DFT results

With LAK, we obtain for CsK2 [P63/mmc] a theoretical energy band gap of 0.00 eV.
Experimentally, MgSiN2 (wurtzite-type superstructure, orthorhombic, Pna21) has a band gap of 5.6 eV (powder, X-ray absorption and emission spectroscopy). Calculations on magnesium silicon nitride [R3m] with DFT (PBE) yield a theoretical energy band gap of 1.44 eV.
With HSE06 hybrid DFT, we obtain for a sheet of BiI3 a theoretical energy band gap of 3.30 eV.
Calculations on ordered GaP0.25As0.25Sb0.5 [R3m] with PBE+D3(BJ) yield a theoretical energy band gap of 0.00 eV.